First-principles data

NiWO4 (nickel tungstate) [P2/c, No. 13], -3.6% axial strain along [001] at fixed cross-section by PBEsol -> highest spin moment of any atom 1.487 Bohr magnetons, ΔE vs. the undeformed cell 15.73 meV/atom, uniaxial normal stress (compression negative) -13.21 GPa [expt.: NiWO4 (P2/c): ordered moment = 2.25 μB (for Ni, by neutron diffraction, on a single crystal)]
ordered Ga0.25Sc0.75N [Pm, No. 6] by r²SCAN -> atomic volume 13 Å³/atom
HgZnSe2 [P3m1] by HSE06 -> computed Eg (direct) 0.670 eV
Ga2AlP3 [C222, No. 21], biaxially strained by -3% in the (010) plane by GFN1-xTB (tight binding) -> atomic volume 21 Å³/atom